Compound & Space group & Case & Method & Remark & Magnetization M [μ_B/atom] & expt. \\
\hline
Fe$_{3}$NiB$_{4}$ (iron nickel boride) & Imm2 & +2.4% biaxial strain in (010), no Poisson relaxation & DFT-PBEsol & - & 0.44 & - \\
KBaCoO3 & Cmce & - & DFT-r2SCAN & - & 0.00 & - \\
CsVO$_{3}$ (cesium vanadium trioxide) & Pbcm & - & DFT-r2SCAN & - & 0.00 & - \\
intermetallic MnFePtCo$_{9}$ & P3m1 & ε$_{biax}$ = +2% in the (0001) plane & DFT-PBE & - & 1.78 & - \\
intermetallic CoRu & R$\bar{3}$m & lattice parameters set to CoFe values & DFT (LDA) & - & 0.00 & - \\
intermetallic NiFe & P4/mmm & - & DFT (LDA) & - & 1.40 & NiFe (alloy, Fm-3m): saturation moment per atom 1.64 μB (magnetic induction) \\
GdRh$_{4}$In$_{2}$Ge$_{4}$ (gadolinium rhodium indium germanide) & I$\bar{4}$2m & - & PBE+U & - & 0.00 & - \\
VPt$_{2}$Se$_{6}$ (vanadium platinum selenide) & C2/m & - & PBE+D3(BJ) & - & 0.16 & - \\
CoFe & C2/m & - & PW91 & - & 2.13 & CoFe (Pm-3m): saturation moment per atom 2.5 μB (0 K) \\
S2Se2VW & P-6m2 & +1% uniaxial strain along [1-100] & DFT (LDA) & - & 0.00 & - \\
MnSe & P63/mmc & - & revPBE & not the ground state & 2.33 & - \\
cubic monostrontium ruthenate & Pm$\bar{3}$m & under 10 GPa & DFT-HSE06 & - & 0.40 & SrRuO3 (Pnma) at ambient pressure: saturation moment per atom 0.32 μB \\
AuMnAs (gold manganese arsenide) & P4/nmm & lattice parameters set to CuMnAs values & DFT-PBE & - & 0.00 & - \\
FeTaO$_{2}$S$_{2}$ & P2/m & - & LAK & - & 0.00 & - \\
K4CuNiF8 & P4/mmm & - & DFT-r2SCAN & - & 0.21 & - \\
Mn$_{6}$CoHgO$_{12}$ (manganese cobalt mercury oxide) & R$\bar{3}$ & - & PBE+U & - & 1.25 & - \\
MnCdCl$_{4}$ (manganese cadmium chloride) & - & free-standing 2D crystal & vdW-DF & - & 0.83 & - \\
BaSrFeBiO$_{6}$ & F$\bar{4}$3m & - & optB86b-vdW & not the ground state & 0.30 & - \\
WReTe$_{4}$ (tungsten rhenium telluride) & P$\bar{6}$m2 & - & DFT (LDA) & - & 0.01 & - \\
Sc$_{3}$Co$_{2}$Si$_{3}$ (scandium cobalt silicide) & Cmcm & - & DFT-PBE & - & 0.00 & - \\
HfCo3P2 & P6/mmm & - & DFT-PBE & doubtful & 0.19 & - \\
Cd$_{4}$V$_{2}$O$_{7}$ (cadmium vanadium oxide) & Cmce & - & PBE+U & - & 0.00 & - \\
Pb$_{2}$CdFeO$_{4}$ (lead cadmium iron oxide) & Pmmm & - & DFT-PBE & - & 0.39 & - \\
VWSe4 & P-6m2 & on the lattice of TaWSe4 & DFT-PBE & - & 0.15 & - \\